DFT-r2SCAN predicts that rutile HfO2 (P42/mnm) has a maximum zone-center phonon frequency without the nonanalytic correction of 801 cm⁻¹, a position of the strongest Raman peak between 120 and 400 cm⁻¹ of 127 cm⁻¹, a Raman scattering efficiency of the strongest peak in the 120–400 cm⁻¹ range of 0.4 10⁻⁹ per cm and steradian, an area of the most intense Raman band in the 120–400 cm⁻¹ range as a percentage of the full-spectrum area of 0.00 % and a total Raman scattering efficiency in the 120–400 cm⁻¹ range (excluding LO modes) of 0.4 10⁻⁹ per cm and steradian. In the lab, HfO2 (P21/c) shows a highest zone-centre phonon of 773 cm⁻¹ (Raman scattering). DFT-r2SCAN gives orthorhombic YCo2B2 (Fddd, orthorhombic) a maximum zone-center phonon frequency without the nonanalytic correction of 773 cm⁻¹, a wavenumber of the softest optical phonon of 119 cm⁻¹ and a root-mean-square vibrational frequency of 393 cm⁻¹. DFT-r2SCAN predicts that orthorhombic MgCoB4 (Pbam, orthorhombic) has a maximum zone-center phonon frequency without the nonanalytic correction of 1036 cm⁻¹, a wavenumber of the softest optical phonon of 148 cm⁻¹ and a root-mean-square vibrational frequency of 572 cm⁻¹. r2SCAN+U gives ErCuO2 (P2/c) a maximum zone-center phonon frequency without the nonanalytic correction of 620 cm⁻¹, a strength of the most intense infrared absorption line normalised to the summed strength of all lines of 27 %, a maximum IR mode intensity of 640 km/mol per formula unit and a volume-normalized sum of all IR mode intensities of 41.49 km/mol per Å³. DFT-r2SCAN gives orthorhombic Th2FeB10 (Pbam, orthorhombic) a maximum zone-center phonon frequency without the nonanalytic correction of 1170 cm⁻¹, a wavenumber of the softest optical phonon of 79 cm⁻¹ and a root-mean-square vibrational frequency of 614 cm⁻¹. DFT-r2SCAN gives orthorhombic KCrF3 (Pnma, orthorhombic) a maximum zone-center phonon frequency without the nonanalytic correction of 517 cm⁻¹. DFT-r2SCAN gives triclinic TaNbO5 (P-1, triclinic) a maximum zone-center phonon frequency without the nonanalytic correction of 946 cm⁻¹, a Raman scattering efficiency of the strongest peak in the 120–400 cm⁻¹ range of 280.0 10⁻⁹ per cm and steradian, an area of the most intense Raman band in the 120–400 cm⁻¹ range as a percentage of the full-spectrum area of 6 % and a total Raman scattering efficiency in the 120–400 cm⁻¹ range (excluding LO modes) of 1422.2 10⁻⁹ per cm and steradian. DFT-r2SCAN gives monoclinic CuRuSe4 (P2_1/c, monoclinic) a maximum zone-center phonon frequency without the nonanalytic correction of 254 cm⁻¹. DFT-r2SCAN gives orthorhombic Y5Ga2Pb13 (Pmm2, orthorhombic) a maximum zone-center phonon frequency without the nonanalytic correction of 163 cm⁻¹, a wavenumber of the softest optical phonon of 11 cm⁻¹ and a vibrational frequency of yttrium moving in phase with its own copies of 112 cm⁻¹. DFT-r2SCAN gives tetragonal La2Lu5Pd4 (I4/mmm, tetragonal) a maximum zone-center phonon frequency without the nonanalytic correction of 133 cm⁻¹, a wavenumber of the softest optical phonon of 25 cm⁻¹ and a vibrational frequency of lanthanum moving in phase with its own copies of 56 cm⁻¹.